tetragonal Hg2InPb [P4/mmm] was studied in r²SCAN, where its E_form equals 0.0 eV atom⁻¹.
Within r²SCAN, Zn3GaAl3 [R-3] is found to have an E_form of 0.1 eV atom⁻¹.
MoO3 [Cc] was studied in r2SCAN+U, where its E_form equals -1.9 eV atom⁻¹. As measured, MoO3 (Pnma) has a formation enthalpy of -745.3 kJ/mol, or -1.931 eV/atom (298 K, Kubaschewski thermochemical tables).
tetragonal BeCdGe2As4 [I-4] was studied in HSE06, where its E_form equals -0.2 eV atom⁻¹.
BaHf2N3 [P-3m1] was studied in r²SCAN, where its E_form equals -1.7 eV atom⁻¹.
Within r²SCAN, cubic MgAl3Si4 [Im-3m] is found to have an E_form of 0.4 eV atom⁻¹.
rhombohedral BiCdIn2O6 [R3] was studied in r²SCAN, where its E_form equals -1.5 eV atom⁻¹.
monoclinic AlTaO4 [C2/m] was studied in r²SCAN, where its E_form equals -3.2 eV atom⁻¹.
tetragonal Na2TlW2Mo2O12 [P42/nnm] was studied in r²SCAN, where its E_form equals -2.1 eV atom⁻¹.
Within HSE06, tetragonal ordered Ge0.5Si0.5S2 [I-4] is found to have an E_form of -0.5 eV atom⁻¹.
Na3BiSe3 [I-43m] was studied in r2SCAN+rVV10, where its E_form equals -0.9 eV atom⁻¹.
rhombohedral Ra6YAc(BO3)6 [R-3] was studied in PBE0, where its E_form equals -2.9 eV atom⁻¹.
tetragonal Pd3PtZn4 [I4/mmm] was studied in r²SCAN, where its E_form equals -0.6 eV atom⁻¹.
Within r²SCAN, orthorhombic LiMgBeBC2 [Pmma] is found to have an E_form of -0.1 eV atom⁻¹.
K4ZrTe4 [P21/c] was studied in r²SCAN, where its E_form equals -1.2 eV atom⁻¹.
Within r²SCAN, orthorhombic Cu3AsS2 [Imm2] is found to have an E_form of -0.1 eV atom⁻¹.